Calculated properties

Ca13In14 [C2/m]; DFT (r2SCAN); closest In–In contact distance 2.88 Å; minimum calcium–indium bond distance d_min 3.17 Å
Sr5InGa5 [P-6m2]; DFT (r2SCAN); atomic volume 28.0 A^3/atom
KNiBr3 [Pnma]; r²SCAN+U+rVV10; electron effective mass me* along the b direction 2.6 mₑ
RhIrCuGa [F-43m]; DFT (r2SCAN); Rh 4d orbital occupancy per atom 8.4; centroid of the occupied Rh 4d PDOS (EF = 0) -2.40 eV; Ir 5d orbital occupancy per atom 8.1; centroid of the occupied Ir 5d PDOS (EF = 0) -2.63 eV; Cu 3d orbital occupancy per atom 9.7; centroid of the occupied Cu 3d PDOS (EF = 0) -2.59 eV
SrPt2Sn4 [Pnma]; DFT (r2SCAN); principal component of the electric field gradient at the strontium site 3.15 ×10²¹ V/m²; EFG asymmetry parameter η at the Sr site 0.43; Sr NQCC (absolute value) 23.3 MHz; Sr NQR frequency ν_NQR (highest line) 3.82 MHz
Mg2Pd3O8 [C2/m]; r²SCAN shifted to the HSE06 gap; E_onset (direct absorption, α = 1/μm) 2.89 eV; calculated absorption threshold measured from the band-gap energy 0.18 eV; E_onset (direct absorption, α = 10/μm) 3.19 eV; α_direct at λ = 589 nm 0.00 per μm; ideal solar cell efficiency η (thickness L = 0.5 μm, direct absorption) 5.5 %
Sr2NiCu3Sn4 [P-4m2]; DFT (r2SCAN); mass per unit volume 6.84 g cm⁻³
eta-AuSn4 [Ccce]; DFT (r2SCAN); atomic volume 25.5 A^3/atom; vs measured: AuSn4 (Aea2): volume 24.84 Å³/atom (diffraction)